| formula | space group | system | functional | result | experimental value |
|---|---|---|---|---|---|
| Mg$_2$NbN$_3$ | Cmcm, No. 63 | - | HSE06 | calculated smallest direct band-gap energy E$_g$,dir 1.35 eV | - |
| ScAs3Se6 | Cm | - | r2SCAN+rVV10 | formation energy -0.6 eV/atom | - |
| BaYAuSe$_3$ | Cmcm, No. 63 | - | derived from the RPA on the volume (on r2SCAN's orbitals) | density (RPA) 6.91 g/cm³ | - |
| HgZn$_2$O$_3$ | Cc, No. 9 | - | r2SCAN+rVV10 | calculated band-gap energy 1.1 eV | - |
| Fe$_2$Al$_2$Si$_3$ | P-1, No. 2 | - | r²SCAN | average volume per atom 14 Å^3/atom | - |
| Ba$_2$CoO$_4$ | P2$_1$/c, No. 14 | - | HSE06 | calculated smallest direct band-gap energy E$_g$,dir 3.08 eV | - |
| MnCo$_3$ | P6$_3$/mmc, No. 194 | - | r²SCAN | magnetic moment per atom 2.2 μ_B/atom | Co0.75Mn0.25 (alloy, Fm-3m): saturation moment per atom 0.5 μB (magnetisation) |
| SrTi$_3$Au$_5$ | Cmcm, No. 63 | - | r²SCAN | magnetic moment per atom 0.0 μ_B/atom | - |
| Si$_2$Bi$_2$Se | P2/m, No. 10 | - | r2SCAN+rVV10 | formation energy -0.1 eV/atom | - |
| CuVO$_2$ | R-3m, No. 166 | - | r2SCAN+rVV10 | average volume per atom 11 Å^3/atom | - |
| Y3Rh2Sb3 | P21/m | - | r²SCAN | magnetic moment per atom 0.0 μ_B/atom | - |
| FeNi$_2$Zn(3 3 1) surface | Fm-3m, No. 225 | - | r²SCAN | electron work function 4.6 eV | - |
| ZrWTe$_4$ | C2/m, No. 12 | - | r2SCAN+rVV10 | calculated band-gap energy 0.0 eV | - |
| BaTcO3 | Pm-3m | transition: Néel | HSE06 fit to orders, Monte Carlo | T_N (HSE06, fit to magnetic configurations) 861 K | - |
| tetragonal MnCuAs(1 1 0) surface | - | - | r²SCAN | electron work function 4.2 eV | - |
| AlN | P3m1, No. 156 | - | r²SCAN | ρ 3.50 g/cm³; ΔE vs. competing phases 259 meV atom⁻¹; cohesive energy E$_c$ 5.56 eV/atom | AlN (P63mc): density 3.3 g/cm³ (ceramic, AlN > 97%), cohesive energy 267.8 kcal/mol, or 5.806 eV per atom |
| α-Fe$_2$O$_3$ | - | - | r2SCAN+U+rVV10 | average volume per atom 10 Å^3/atom | volume 10.04 Å³/atom (diffraction) |
| Ni$_2$Sc$_2$Te$_5$ | P4/mmm, No. 123 | - | r2SCAN+rVV10 | formation energy -0.6 eV/atom | - |
| KVO3 | Pbcm | (120) surface | r2SCAN+rVV10 | surface energy σ 0.4 J/m2 | - |
| LiPdAg$_4$ | C2/m, No. 12 | - | r²SCAN | magnetic moment per atom 0.0 μ_B/atom | - |
| Cr$_2$IrSe$_5$ | Pm, No. 6 | - | r2SCAN+rVV10 | average volume per atom 20 Å^3/atom | - |
| LiMnAl$_2$(1 1 0) surface | Fm-3m, No. 225 | - | r²SCAN | electron work function 3.8 eV | - |
| AlPO4 | Cmmm | (100) surface | r²SCAN | surface energy σ 0.7 J/m2 | - |
| Ag$_2$CuO(SeO$_3$) | P-1, No. 2 | - | r2SCAN+rVV10 | ρ 6.44 g/cm³; ΔE vs. competing phases 123 meV atom⁻¹; cohesive energy E$_c$ 3.59 eV/atom; D(E$_F$) 0.15 per eV per atom | - |
| Mg$_3$Ge$_2$O$_5$(OH)$_4$ | P31m, No. 157 | - | HSE06+D3 | calculated smallest direct band-gap energy E$_g$,dir 4.89 eV; ρ 3.29 g/cm³; ΔE vs. competing phases 12 meV atom⁻¹ | - |
| TaCo$_3$ | P6$_3$/mmc, No. 194 | - | r²SCAN | maximum local moment m$_{max}$ 0.90 μB; magnetisation μ$_{0M}$ 0.45 T; magnitude of the spin polarisation of the Fermi-level density of states 93 %; energy advantage of parallel spin alignment over the best alternative arrangement 7 meV per magnetic atom | - |
| Zr$_2$SiSe$_6$ | P2$_1$/m, No. 11 | - | r2SCAN+rVV10 | magnetic moment per atom 0.0 μ_B/atom | - |
| MoCo(1 0 -2) surface | P2$_1$/m, No. 11 | - | r²SCAN | electron work function 4.1 eV | - |
| LaHfCoSi | P4/nmm, No. 129 | - | r²SCAN | magnetic moment per atom 0.0 μ_B/atom | - |
| Al17O21N3 | P1 | - | r²SCAN | elastic shear modulus 133 GPa; modulus of elasticity 333 GPa | - |
| Mg$_3$Mo$_2$H$_{18}$ | P-3, No. 147 | - | r2SCANh | calculated band-gap energy 5.0 eV | - |
| Al$_2$VO$_4$ | P-3m1, No. 164 | - | r2SCAN+U | maximum local moment m$_{max}$ 2.07 μB; magnetisation μ$_{0M}$ 0.00 T; energy advantage of parallel spin alignment over the best alternative arrangement -312 meV per magnetic atom | - |